At the PBE+D3(BJ) level, a sheet of 2H-SnS2 [P-3m1] (5 layers) shows a computed band gap of 1.34 eV. Experimentally, SnS2 (P-3m1) has a band gap of 2.27 eV (monolayer).
At the HSE06 hybrid DFT level, Tl4SeS3 [No. 42] shows a computed band gap of 1.13 eV.
According to HSE06@PBE, orthorhombic BaCl2 (010) (7.0 Å slab) has a computed band gap of 6.42 eV.
According to r2SCAN meta-GGA, RbCuTe (100) [No. 129] (11.8 Å slab) has a computed band gap of 0.97 eV.
At the HSE06@PBE level, a film, in (0001) orientation, of Si3N4 (t ≈ 7 Å, outermost N atoms replaced with P) shows a computed band gap of 2.78 eV.
According to DFT-LDA, HfZrS4 [No. 12] has a computed band gap of 0.44 eV.
At the revPBE level, HfZrO4 [I41/a] shows a computed band gap of 4.20 eV.
At the HSE06 hybrid DFT level, MgSc3In3HfO12 [C2] shows a computed band gap of 4.02 eV.
At the HSE06@PBE level, α-SnS [No. 62] shows a computed band gap of 1.41 eV. In the lab, it shows a band gap of 1.09 eV (Pnma).
At the DFT (PBE) level, the (110) surface of HfGeTe4 [Cmc21] (11.5 Å film) shows a computed band gap of 0.56 eV. Measurements on bulk HfGeTe4 (Cmc21) find an optical gap of 0.6 eV (assuming an indirect gap, at room temperature, from a Tauc plot of absorption).
According to r2SCAN meta-GGA, LaTi2TaO8 (100) [No. 119] (10.6 Å slab) has a computed band gap of 3.13 eV.
According to HSE06 hybrid DFT, a two-dimensional (2D) nanosheet of SnSSe [No. 12] (2 ML) has a computed band gap of 1.53 eV. Experiment gives SnSSe (alloy, P-3m1) a band gap of 1.59 eV (nanostructure, diffuse reflectance).
According to DFT (PBE), MoGeSi [Cmcm] has a computed band gap of 0.00 eV.
According to GLLB-SC, GaAl2P3 [No. 156] has a computed band gap of 2.60 eV.
According to DFT-LDA, CdHg4S5 (100) [No. 44] (6.2 Å slab) has a computed band gap of 0.94 eV.
According to HSE06 hybrid DFT, GeSb2Te4 [R3m] (remark: doubtful: the step to a band edge, which was taken from another method's bands, may not hold here) has a computed band gap of 0.39 eV.
At the DFT (PBE) level, Au2Ag (11-20) [No. 164] (5.8 Å slab) shows a computed band gap of 0.00 eV.
According to DFT (PBE), Mn2FeGe (100) [No. 40] (8.3 Å slab) has a computed band gap of 0.00 eV.
According to PBE0@PBE, Ba2ZnPBi [No. 46] has a computed band gap of 1.46 eV.
At the DFT (PBEsol) level, Ge2SiN4 [No. 11] shows a computed band gap of 2.77 eV.
According to WC, ScAuGe [No. 186] has a computed band gap of 0.00 eV.
According to HSE06+D3(BJ), YInScAlO6 [No. 146] has a computed band gap of 5.08 eV.
According to DFT (PBEsol), half-Heusler LuNiSb has a computed band gap of 0.21 eV.
According to HSE06 hybrid DFT, cubic Ag2O has a computed band gap of 1.18 eV. Experimentally, Ag2O (Pn-3m) has a band gap of 1.4 eV (direct, approximate).
At the r2SCAN meta-GGA level, the (110) surface of cubic BAs [F-43m] (11.9 Å film) shows a computed band gap of 0.42 eV. In the lab, BAs (cubic, F-43m) shows a band gap of 2.1 eV (single crystal, (110) face, approximate, interior of cleaved surface, p-type, possible tip-induced band bending, scanning tunnelling spectroscopy).
At the HSE06@PBE level, Li2ClBr (110) [No. 123] (16.0 Å slab) shows a computed band gap of 6.49 eV.
According to HSE06@PBE, a two-dimensional (2D) nanosheet of WSTe [No. 164] (2 ML) has a computed band gap of 0.92 eV.
According to r²SCAN+D3(BJ), S [No. 152] has a computed band gap of 1.94 eV. When S (Fddd) is measured, the band gap is 2.65 eV (298 K).
According to PBE+D3(BJ), Mg2ZnO3 (100) [No. 12] (12.8 Å slab) has a computed band gap of 2.40 eV.
At the HSEsol level, TiSiO4 [Cmmm] shows a computed band gap of 2.60 eV.
At the DFT-LDA level, SiGe [P3m1] shows a computed band gap of 0.34 eV. In experiments on Si0.5Ge0.5 (alloy, amorphous), the optical gap is 1.45 eV (film, hydrogenated a-Si,Ge:H, about 50 at.% Ge, glow discharge, Tauc plot).
At the PBE+D3(BJ) level, a two-dimensional (2D) nanosheet of 1T-HfSe2 [No. 164] (4 ML) shows a computed band gap of 0.35 eV. When bulk HfSe2 (CdI2 type, P-3m1) is measured, the band gap is 1.13 eV (indirect, optical absorption).